Computed values

1. In2GaAl2N5 (#160), uniaxial strain ε = +1% along [1-100]: r²SCAN (remark: without LO-TO splitting) top optical phonon 833 cm⁻¹
2. Mg2Si (Fm-3m), +3% biaxial strain in the (110) plane: PET-OMAD-S (machine-learned potential) volume 22.0 Å³ per atom [measured: unstrained Mg2Si (Fm-3m): volume 21.34 Å³/atom (diffraction)]